DFT results

According to DFT (PBEsol), Pb3STe2 [I4/mmm] has a formation energy of -0.38 eV/atom.
According to DFT (PBE), monoclinic CdMgTe$_4$Zn$_2$ [Pm, No. 6] has a formation energy of -0.56 eV/atom.
At the r2SCAN meta-GGA level, monoclinic SSe$_2$TeZn$_4$ [Cm, No. 8] shows a formation energy of -0.78 eV/atom.
As measured, RuZr (Pm-3m) has a formation enthalpy of -150 kJ/mol, or -0.79 eV/atom (calorimetry). At the DFT (PBE) level, B2 RuZr shows a formation energy of -0.65 eV/atom.
In experiments on Si3N4 (Fd-3m), the formation enthalpy is -776 kJ/mol (powder, oxide melt drop solution calorimetry). At the SevenNet-0 (machine-learned potential) level, gamma-Si3N4 [Fd-3m] shows a formation energy of -0.98 eV/atom.
At the DFT (PBE) level, tetragonal Hf$_3$Se$_8$Zr [P$\bar{4}$m2, No. 115] (remark: doubtful: it includes the strain energy of another functional's geometry) shows a formation energy of -1.03 eV/atom.
At the DFT-LDA level, hexagonal AlC$_6$Ta$_8$Ti [P$\bar{6}$m2, No. 187] (remark: doubtful: it includes the strain energy of another functional's geometry) shows a formation energy of -0.63 eV/atom.
At the DFT-LDA level, In₂GaAlN₄ [P1] (P1 ordered phase, 67% dissimilar pairs) (remark: doubtful: it includes the strain energy of another functional's geometry) shows a formation energy of -0.60 eV/atom.
According to MACE-MPA-0+D3(BJ) (machine-learned potential), cubic Al$_4$AsN$_3$ [P$\bar{4}$3m, No. 215] has a formation energy of -0.87 eV/atom.
At the DFT (PBE) level, trigonal CuS$_2$Ti [P$\bar{3}$m1, No. 164] shows a formation energy of -0.90 eV/atom.
Experiment gives HFeO2 (Cmcm) a formation enthalpy of -552 kJ/mol (lepidocrocite (γ)). According to DFT (PBEsol), HFeO2 [Cmcm] (remark: not the ground state) has a formation energy of -1.14 eV/atom.
At the DFT (PBEsol) level, orthorhombic CGe$_2$Si$_2$Ta [Imm2, No. 44] shows a formation energy of 0.27 eV/atom.
According to r2SCAN meta-GGA, SrRuO3 [I4/mcm] (remark: doubtful) has a formation energy of -2.05 eV/atom.
Measurements on AuCu (AuCu I, P4/mmm) find a formation enthalpy of -17.9 kJ/mol (298 K). According to DFT (PBEsol), cubic AuCu [Pm$\bar{3}$m, No. 221] has a formation energy of -0.05 eV/atom.
According to DFT-LDA, cubic Br$_3$PbTl [Pm$\bar{3}$m, No. 221] (remark: doubtful: it includes the strain energy of another functional's geometry) has a formation energy of -0.90 eV/atom.
According to DFT (PBEsol), W2GeSiO8 [P-4m2] has a formation energy of -1.73 eV/atom.
At the DFT-LDA level, GePb6C [Pm] shows a formation energy of 0.44 eV/atom.
At the SevenNet-0 (machine-learned potential) level, trigonal SSeTeZn$_3$ [P3m1, No. 156] shows a formation energy of -0.63 eV/atom.
According to DFT (PBEsol), RuCuBC [Amm2] has a formation energy of 0.41 eV/atom.
As measured, Na2SiO3 (Cmc21) has a formation enthalpy of -1554.9 kJ/mol (298 K). According to MACE-MPA-0 (machine-learned potential), Na2SiO3 [Cmc21] has a formation energy of -2.49 eV/atom.
At the DFT (PBEsol) level, ZrTiN2 [R-3m] shows a formation energy of -1.89 eV/atom.
According to DFT-LDA, orthorhombic CNNbW [Fdd2, No. 43] has a formation energy of -0.79 eV/atom.
According to DFT-LDA, trigonal AsBaPZn$_2$ [P3m1, No. 156] has a formation energy of -0.66 eV/atom.
At the PET-OMAD-S (machine-learned potential) level, orthorhombic AgSi$_4$ [Fmmm, No. 69] shows a formation energy of 0.28 eV/atom.
According to r2SCAN meta-GGA, hexagonal MoPb$_2$ [P6$_2$22, No. 180] has a formation energy of 0.70 eV/atom.
According to r2SCAN meta-GGA, L12 AuFe$_3$ has a formation energy of 0.09 eV/atom.
In the lab, ThSi2 (Cc (tetragonal, α), I41/amd) shows a formation enthalpy of -42 kcal/mol, or -0.607 eV/atom (298 K). According to DFT-LDA, ThSi2 [I4/mmm] has a formation energy of -0.35 eV/atom.
According to MACE-MPA-0 (machine-learned potential), orthorhombic HgLuV [Fmm2, No. 42] has a formation energy of 0.13 eV/atom.
At the DFT-LDA level, NaLaZr2O6 [Cm] shows a formation energy of -3.47 eV/atom.
According to PET-OMat-S (machine-learned potential), hexagonal Co$_2$NiRu [P$\bar{6}$m2, No. 187] has a formation energy of 0.12 eV/atom.
According to rev-vdW-DF2, GeGa2Te4 [R-3m] has a formation energy of -0.06 eV/atom.
At the r2SCAN meta-GGA level, tetragonal Ag$_2$NiPtRu$_4$ [P4/mmm, No. 123] (remark: doubtful: it includes the strain energy of another functional's geometry) shows a formation energy of 0.67 eV/atom.